chalcopyrite beryllium silicon nitride was studied in AFQMC, where its cohesive energy equals 5.897 eV per atom. Within r2SCAN, Sb6GaP3As4 [R3m] (on the lattice of In6GaP3As4) (remark: without LO-TO splitting) is found to have a highest optical phonon frequency at Γ of 240 cm^-1. TaNbSi [Fmmm] was studied in PBEsol, where its density of electronic states g(E) within roughly 0.2 eV on either side of the Fermi level equals 0.618 states/eV per atom, its Hill-averaged shear modulus G_H equals 111.9 GPa, its Hill-averaged Young's modulus equals 286.1 GPa, its direction-averaged Drude plasma frequency equals 3.165 eV, its product of resistivity and electron mean free path, averaged over directions equals 19.15 10⁻¹⁶ Ω m² and its polycrystalline Poisson's ratio ν (Hill average) equals 0.279. Ge2Si [Imm2] was studied in PET-OMAD-S (machine-learned potential), where its volume per atom equals 22 Å^3/atom. nickel germanide [P2_13] was studied in MVS (remark: doubtful: the average over energy may be far from the value at the Fermi level itself, and can even change the other way), where its density of electronic states g(E) within roughly 0.2 eV on either side of the Fermi level equals 0.391 states/eV per atom. Cs3Ag2Br [P4/mmm] was studied in HSE06, where its volume per atom equals 45 Å^3/atom. Hf2PtS6 [P-3m1] (+2% [11-20] uniaxial strain, lateral dimensions fixed) was studied in r2SCAN+D3(BJ), where its computed direct band gap equals 1.627 eV. Ca2HfOS3 [Immm] was studied in PBEsol, where its average electron effective mass equals 0.42 m₀. Within r2SCAN, CaSb2ZrO6 [R3] (remark: doubtful; without LO-TO splitting) is found to have a highest optical phonon frequency at Γ of 728 cm^-1. KB2TaO6 [R-3] was studied in r2SCAN, where its static dielectric constant κ equals 10. Within LDA, Ta2Se [P4/nmm] (uniaxial strain ε = +2.4% along [100]) is found to have a density of electronic states g(E) within roughly 0.2 eV on either side of the Fermi level of 0.593 states/eV per atom. Within r2SCAN, LiSr2NTe [P4/mmm] (keeping the LiCa2NTe lattice) is found to have a mean nearest-neighbour distance of 2.480 Å and a mean distance d_avg of the 2 nearest atoms from the Sr site of 2.444 Å. In experiments on unstrained MnNi3 (Pm-3m), the volume is 11.60 Å³/atom (diffraction). L12 MnNi3 [Pm-3m] (+1.6% biaxial strain in the (001) plane) was studied in MACE-MPA-0 (machine-learned potential), where its volume per atom equals 12 Å^3/atom. IrCuSn4 [P4/mmm] was studied in MS-B86bl, where its ΔE_f equals -0.2 eV per atom. CaZn2Sn [Fm-3m] was studied in LDA (remark: doubtful: it includes the strain energy of another functional's geometry), where its ΔE_f equals -0.2 eV per atom. Within PBEsol, YWN3 [Ama2] is found to have a static dielectric constant κ of 22.